First-principles data

formula, symmetry, system, method, result, lab value
PtNa2C2, #164, "(11-20) surface plane, film 4.5 angstroms in thickness", SCAN, calculated VBM–CBM gap 0.94 eV, -
ordered GeS0.5Se0.5, #11, "two-dimensional (2D) nanosheet, 3-layer slab", SCAN, VBM depth below vacuum 4.88 eV, "GeS0.5Se0.5 (alloy, Pnma): ionisation energy 5.6 eV (XPS)"